Simulation summary

We ran PBEsol on tetragonal Bi2 Ca1 Cd1 K2 (No. 115) (remark: doubtful: the gap is so narrow that the bands may be inverted) and found that its average electron effective mass is 0.04 mₑ.

When RuCuAl (P4/nmm) (on the lattice of FeCuAl) is calculated with SCAN, the density of states within about 0.2 eV of the Fermi energy is 0.714 states/eV per atom.

We ran HSE06 on monoclinic Al3 As1 In1 N3 (No. 6) (remark: doubtful: it includes the strain energy of another functional's geometry) and found that its E_form is -0.74 eV atom⁻¹.

When cubic F6 Pb1 Ti1 (No. 225) (uniaxial strain ε = +1.5% along [001]) is calculated with PBEsol, the E_strain is 1.706 meV per atom and the tension-positive uniaxial stress is 1.740 GPa.

When tetragonal Al1 Cu1 Pt2 (No. 99) is calculated with EAM (force field) (remark: without LO-TO splitting), the maximum zone-center phonon frequency (no LO-TO splitting) is 288 cm⁻¹.

When rhombohedral Br1 F1 I1 La1 (No. 160) is calculated with HSE06+BSE (remark: doubtful), the binding energy of the lowest zero-momentum exciton is 0.947 eV, the E_opt (first bright exciton) is 3.146 eV and the 589 nm refractive index with excitonic contributions included is 2.127.

We ran r2SCAN on tetragonal ordered NaBr₀.₅Cl₀.₅ (No. 129) ((2+2) SL) and found that its volume per atom is 24.0 Å³ per atom.

When monoclinic Cu6 In2 Rh3 Sn1 (No. 12) is calculated with r2SCAN, the average bond length from In to its 12 closest atoms is 2.720 Å and the average bond length from Sn to its 12 closest atoms is 2.715 Å.

We ran PBEsol on Ca3Sn2PbTe6 (C2/m) (+0.5% biaxial strain in the (001) plane) and found that its volume per atom is 31.9 Å³ per atom.

When rhombohedral Al2 Ga2 N5 Sc1 (No. 160) (biaxially strained by -0.5% in the (0001) plane) is calculated with r2SCAN, the volume per atom is 11.5 Å³ per atom.

When BaZnAl3 (I-4m2) is calculated with HSE06, the computed electronic band gap is 0.00 eV.

When tetragonal Hf4 Sc1 (No. 87) is calculated with PET-OMAD-S (machine-learned potential), the isotropic shear modulus μ (Hill approximation) is 35.66 GPa, the Young's modulus (Voigt–Reuss–Hill average) is 95.65 GPa, the elastic modulus C11 is 135.1 GPa, the elastic modulus C12 is 77.42 GPa, the elastic modulus C13 is 88.75 GPa and the elastic modulus C33 is 123.4 GPa.

We ran r2SCAN on monoclinic ordered Rb₀.₅K₀.₅O (No. 15) (uniaxial strain ε = +1.5% along [001]) (remark: without LO-TO splitting) and found that its maximum zone-center phonon frequency (no LO-TO splitting) is 834 cm⁻¹.

We ran PBEsol on orthorhombic Ag4 Cu1 Pd1 (No. 47) and found that its volume per atom is 15.4 Å³ per atom.

We ran PET-MAD-S 1.6 (machine-learned potential) on trigonal Au1 Sb1 Sn1 (No. 156) and found that its E_form is -0.03 eV atom⁻¹.

We ran LDA on CuGa3As2Se2 (P-4m2) (at 4.5 GPa) and found that its volume per atom is 20.6 Å³ per atom.

We ran r2SCAN on monoclinic ordered Ba₀.₂Sr₀.₈O (No. 12) (remark: doubtful) and found that its average electron effective mass is 0.53 mₑ.

We ran PET-OMat-S (machine-learned potential) on TiNi4Ga (F-43m) and found that its incompressibility is 178 GPa.

When InGa3N4 (P-4m2) (+2.25% uniaxial strain along [100], other dimensions held) is calculated with SCAN0, the computed direct band gap is 2.725 eV. As measured, InGa3N4 (alloy, P63mc) has a band gap of 2.55 eV (film, 105 nm, 295 K, optical transmission).

We ran HSE06 on cubic K1 O3 Ta1 (No. 221) (uniaxial strain ε = +1.2% along [001]) and found that its computed direct band gap is 4.188 eV. In experiments on unstrained K1 O3 Ta1 (Pm-3m), the smallest direct gap is 4.15 eV (295 K, spectroscopic ellipsometry).

We ran PET-OMat-S+D3(BJ) (machine-learned potential) on cubic F4 Si1 (No. 217) and found that its volume per atom is 15.9 Å³ per atom. In experiments on it, the volume is 15.83 Å³/atom (diffraction).

When CaCu3Si (I4mm) (on the lattice of CaPt3Si) is calculated with PBEsol, the ρ0λ along c is 10.38 10⁻¹⁶ Ω m².

We ran SCAN+rVV10 on tetragonal Cd2 Cu1 Ga1 Te4 (No. 121) and found that its computed electronic band gap is 0.55 eV.

When tetragonal Cd1 Sb2 Si1 (No. 122) is calculated with PET-OMAD-S (machine-learned potential) (remark: without LO-TO splitting), the maximum zone-center phonon frequency (no LO-TO splitting) is 327 cm⁻¹.

We ran PBEsol on tetragonal Ba1 F1 Na1 S1 (No. 129) (uniaxial strain ε = +3.6% along [001]) and found that its computed direct band gap is 3.161 eV.

We ran MACE-MPA-0 (machine-learned potential) on tetragonal Co1 Ni1 Ru4 (No. 123) and found that its E_form is 0.16 eV atom⁻¹.

When tetragonal Ge4 Hf1 V4 W2 Zr1 (No. 107) is calculated with r2SCAN, the density of states within about 0.4 eV of the Fermi energy is 0.551 states/eV per atom.

When tetragonal Bi1 In4 Ni1 (No. 123) is calculated with HSE12s+SOC, the volume per atom is 25.4 Å³ per atom.

When orthorhombic Ba2 O3 Zn1 (No. 62) is calculated with r2SCAN+D3(BJ)-ATM, the average electron effective mass is 0.36 mₑ.

We ran HSE06 on trigonal In1 Ni2 Pd1 Sb1 (No. 156) (pressurized to 5 GPa) and found that its computed electronic band gap is 0.00 eV.

When AgNi2AlO4 (I-42m) is calculated with HSE06, the largest single-site spin moment (m_max) is 1.705 μ_B.

We ran PBEsol on Ta2NbSi2 (P4/mbm) and found that its volume per atom is 15.5 Å³ per atom.